We ran PET-OMat-S (machine-learned potential) on LiAgSnSb2 in P-4m2 and found that its Hill shear modulus is 12.84 GPa, its E_Hill is 34.62 GPa, its elastic stiffness constant C11 is 59.85 GPa, its elastic stiffness constant C12 is 34.77 GPa, its elastic stiffness constant C13 is 30.83 GPa and its elastic stiffness constant C33 is 39.78 GPa. When Y7GaN8 in P-6m2 is calculated with PET-OMAD-S (machine-learned potential), the Hill shear modulus is 45.70 GPa, the E_Hill is 123.0 GPa and the VRH Poisson's ratio is 0.346. We ran PET-OMAD-S (machine-learned potential) on TiTa4Ru5 in P4/mmm and found that its Hill shear modulus is 75.06 GPa, its E_Hill is 204.5 GPa, its elastic stiffness constant C11 is 362.5 GPa, its elastic stiffness constant C12 is 154.8 GPa, its elastic stiffness constant C13 is 218.6 GPa and its elastic stiffness constant C33 is 317.8 GPa. We ran PBE+D3(BJ) on InGaTe2 in P-6m2 and found that its Hill shear modulus is 15.17 GPa, its E_Hill is 37.85 GPa, its elastic stiffness constant C11 is 60.05 GPa, its elastic stiffness constant C12 is 18.11 GPa and its elastic stiffness constant C13 is 11.88 GPa. When AgY2Ge2 in P4/mbm is calculated with PET-OMat-S (machine-learned potential), the Hill shear modulus is 45.99 GPa, the E_Hill is 115.6 GPa, the elastic stiffness constant C11 is 115.2 GPa, the elastic stiffness constant C12 is 59.47 GPa, the elastic stiffness constant C13 is 57.71 GPa and the elastic stiffness constant C33 is 133.6 GPa. We ran SevenNet-0 (machine-learned potential) on Ca2FeVO6 in P4/mmm and found that its Hill shear modulus is 72.00 GPa, its E_Hill is 185.5 GPa, its elastic stiffness constant C11 is 250.0 GPa, its elastic stiffness constant C12 is 83.25 GPa, its elastic stiffness constant C13 is 99.03 GPa and its elastic stiffness constant C33 is 250.5 GPa. We ran r2SCAN+D3(BJ)-ATM on 2H beta-gallium selenide and found that its Hill shear modulus is 18.71 GPa, its E_Hill is 46.47 GPa, its elastic stiffness constant C11 is 102.7 GPa, its elastic stiffness constant C12 is 26.37 GPa and its elastic stiffness constant C13 is 8.23 GPa. We ran DFT (PBE) on YSc2N3 in P-3m1 (remark: doubtful) and found that its Hill shear modulus is 137.3 GPa, its E_Hill is 329.1 GPa, its elastic stiffness constant C11 is 365.2 GPa, its elastic stiffness constant C12 is 94.21 GPa, its elastic stiffness constant C13 is 84.17 GPa and its elastic stiffness constant C33 is 384.2 GPa. We ran rigid-ion Morse (force field) on SnSi3O8 in C2 and found that its Hill shear modulus is 21.68 GPa and its E_Hill is 37.77 GPa. We ran MACE-MPA-0 (machine-learned potential) on HfZr3Si4Se4 in I4mm (remark: doubtful: it relaxed to a cell whose proportions differ from the given one's by over 8%) and found that its Hill shear modulus is 78.42 GPa, its E_Hill is 185.3 GPa, its elastic stiffness constant C11 is 268.8 GPa, its elastic stiffness constant C12 is 48.89 GPa, its elastic stiffness constant C13 is 54.43 GPa and its elastic stiffness constant C33 is 103.4 GPa. When SrCaCu2O4 in P4/mmm is calculated with SevenNet-l3i5 (machine-learned potential), the Hill shear modulus is 59.84 GPa, the E_Hill is 152.8 GPa, the elastic stiffness constant C11 is 250.6 GPa, the elastic stiffness constant C12 is 135.7 GPa, the elastic stiffness constant C13 is 35.20 GPa and the elastic stiffness constant C33 is 169.7 GPa. We ran MACE-MPA-0+D3(BJ) (machine-learned potential) on SnTeO4 in Cmmm and found that its Hill shear modulus is 57.46 GPa, its E_Hill is 155.3 GPa, its VRH Poisson's ratio is 0.352, its longitudinal wave velocity of the polycrystalline aggregate is 6.296 km/s, its shear sound speed (polycrystalline) is 3.011 km/s and its Debye temperature ΘD from the average sound velocity is 422.9 K. We ran PET-MAD-S 1.6 (machine-learned potential) on TaMo2N3 in P63/mmc and found that its Hill shear modulus is 177.1 GPa, its E_Hill is 442.3 GPa and its energy relative to the ordered P-6m2 structure is -5.110 meV per atom. When CrMoC2 in R-3m is calculated with SevenNet-0 (machine-learned potential), the Hill shear modulus is 39.49 GPa, the E_Hill is 112.6 GPa, the elastic stiffness constant C11 is 354.2 GPa, the elastic stiffness constant C12 is 277.0 GPa, the elastic stiffness constant C13 is 227.8 GPa and the elastic stiffness constant C33 is 234.9 GPa. When rock-salt niobium carbide in Fm-3m is calculated with SevenNet-0 (machine-learned potential), the Hill shear modulus is 135.7 GPa, the E_Hill is 353.1 GPa, the elastic stiffness constant C11 is 591.2 GPa, the elastic stiffness constant C12 is 147.6 GPa, the elastic stiffness constant C44 is 96.62 GPa and the VRH Poisson's ratio is 0.301. Experiment gives it a shear modulus of 167 GPa (average shear modulus), a Young's modulus of 580 GPa, a C11 of 620 GPa (rock salt, single crystal), a C12 of 200 GPa (rock salt, single crystal), a C44 of 150 GPa (rock salt, single crystal) and a Poisson's ratio of 0.22 (298 K). When Zr4ZnGeC2 in P-6m2 is calculated with SevenNet-0 (machine-learned potential), the Hill shear modulus is 42.84 GPa, the E_Hill is 114.5 GPa, the elastic stiffness constant C11 is 179.2 GPa, the elastic stiffness constant C12 is 86.07 GPa, the elastic stiffness constant C13 is 93.96 GPa and the elastic stiffness constant C33 is 148.7 GPa. When MoGeSi in Pmc21 is calculated with PET-OMAD-S (machine-learned potential), the Hill shear modulus is 120.9 GPa and the E_Hill is 296.2 GPa. When Ni (nickel) in Fm-3m is calculated with SevenNet-l3i5 (machine-learned potential), the Hill shear modulus is 85.90 GPa, the E_Hill is 227.6 GPa, the elastic stiffness constant C11 is 282.9 GPa, the elastic stiffness constant C12 is 183.3 GPa and the elastic stiffness constant C44 is 123.8 GPa. When Ni (Fm-3m) is measured, the shear modulus is 75 GPa (fcc), the Young's modulus is 200 GPa (fcc), the C11 is 261 GPa, the C12 is 154.9 GPa (single crystal, 300 K) and the C44 is 123.5 GPa (fcc, single crystal, 300 K). When rock-salt BaS in Fm-3m is calculated with WC, the Hill shear modulus is 26.51 GPa, the E_Hill is 66.82 GPa, the elastic stiffness constant C11 is 106.1 GPa, the elastic stiffness constant C12 is 16.73 GPa and the elastic stiffness constant C44 is 18.43 GPa. We ran PET-OMat-S (machine-learned potential) on Al3PAs2 in Imm2 and found that its Hill shear modulus is 41.38 GPa, its E_Hill is 104.1 GPa, its VRH Poisson's ratio is 0.258, its Vickers hardness HV from an empirical formula is 6.249 GPa, its longitudinal wave velocity of the polycrystalline aggregate is 6.293 km/s and its shear sound speed (polycrystalline) is 3.593 km/s. When MgAl2S2Se2 in C2 is calculated with PET-OMat-S (machine-learned potential), the Hill shear modulus is 20.82 GPa and the E_Hill is 52.45 GPa. When alpha-gallium nitride is calculated with SevenNet-l3i5 (machine-learned potential), the Hill shear modulus is 94.85 GPa, the E_Hill is 241.0 GPa, the elastic stiffness constant C11 is 313.9 GPa, the elastic stiffness constant C12 is 129.0 GPa, the elastic stiffness constant C13 is 86.70 GPa and the elastic stiffness constant C33 is 343.3 GPa. Experiment gives it a shear modulus of 123 GPa (isotropic average of measured elastic constants), a Young's modulus of 295 GPa (nanoindentation), a C11 of 390 GPa (wurtzite, single crystal, bulk), a C12 of 141 GPa (wurtzite, 300 K), a C13 of 106 GPa (wurtzite, single crystal, bulk) and a C33 of 390 GPa (wurtzite, 298 K). When GaAlP2 in R3m is calculated with PET-OMAD-S+D3(BJ) (machine-learned potential), the Hill shear modulus is 43.80 GPa, the E_Hill is 112.3 GPa, the elastic stiffness constant C11 is 153.5 GPa, the elastic stiffness constant C12 is 56.41 GPa, the elastic stiffness constant C13 is 47.13 GPa and the elastic stiffness constant C33 is 163.7 GPa. When GeSi4C5 in Imm2 is calculated with PET-MAD-S 1.6 (machine-learned potential), the Hill shear modulus is 170.8 GPa, the E_Hill is 399.1 GPa, the VRH Poisson's ratio is 0.169, the Vickers hardness HV from an empirical formula is 25.78 GPa, the longitudinal wave velocity of the polycrystalline aggregate is 10.59 km/s and the shear sound speed (polycrystalline) is 6.688 km/s.